PBE+U predicts that monoclinic Sr2CrOF6 [Cc] has a magnetic moment per atom of 0.20 Bohr magnetons per atom.
DFT (LDA) predicts that AgCoO2 [P4/mmm] (remark: not the ground state) has a magnetic moment per atom of 0.80 Bohr magnetons per atom.
When MnB2 (AlB2 type, P6/mmm) at ambient pressure is measured, the saturation moment per atom is 0.0833 μB (bulk magnetic measurements). DFT-PBEsol predicts that hexagonal manganese diboride (MnB2) [P6/mmm] (P = 20 GPa) has a magnetic moment per atom of 0.00 Bohr magnetons per atom.
DFT (r2SCAN) predicts that cubic FeCoAgPb [F-43m] has a magnetic moment per atom of 1.24 Bohr magnetons per atom.
Experimentally, MnCoSb (F-43m) has a saturation moment per atom of 1.33 μB (C1b). DFT-PBEsol predicts that half-Heusler MnCoSb [F-43m] has a magnetic moment per atom of 1.08 Bohr magnetons per atom.
DFT-PBEsol gives hexagonal iron selenide (FeSe) [P63/mmc] (uniaxial ε_[1-100] = +1.5%, ε_⊥ = 0) a magnetic moment per atom of 0.94 Bohr magnetons per atom.
Measurements on unstrained Fe0.5Ni0.5 (alloy, Fm-3m) find a saturation moment per atom of 1.69 μB (experimental value quoted from Swartzendruber et al.). DFT (LDA) gives tetrataenite (NiFe) ([001] axis strained uniaxially by +0.75%) a magnetic moment per atom of 1.59 Bohr magnetons per atom.
DFT-PBE predicts that orthorhombic VNbO4 [Pmma] has a magnetic moment per atom of 0.27 Bohr magnetons per atom.
DFT-PBE predicts that monoclinic WVO4 [P2/m] ([001] axis strained uniaxially by +0.75%) has a magnetic moment per atom of 0.00 Bohr magnetons per atom.
DFT-PBEsol predicts that hexagonal Co2In [P63/mmc] (P = 16 GPa) has a magnetic moment per atom of 0.66 Bohr magnetons per atom.
DFT-PBEsol gives orthorhombic VGeO4 [Cmmm] a magnetic moment per atom of 0.16 Bohr magnetons per atom.
DFT (r2SCAN) gives Mn2FeCo [Pmmm] a magnetic moment per atom of 1.71 Bohr magnetons per atom.
PBE+U gives rhombohedral NiZn2MoO6 [R3] a magnetic moment per atom of 0.00 Bohr magnetons per atom.
DFT-PBE gives orthorhombic FePd2Pt [Fmmm] (opposite spins on successive (010) layers) a magnetic moment per atom of 0.00 Bohr magnetons per atom.
DFT-PBE predicts that tetragonal Fe2CoPd [P4/mmm] has a magnetic moment per atom of 1.93 Bohr magnetons per atom.
In the lab, Fe0.25Ni0.75 (Pm-3m) at ambient pressure shows a saturation moment per atom of 1.22 μB (single crystal, 300 K, atomically ordered, volume magnetization). DFT (LDA) predicts that L12 Ni3Fe (P = 2.5 GPa) has a magnetic moment per atom of 1.15 Bohr magnetons per atom.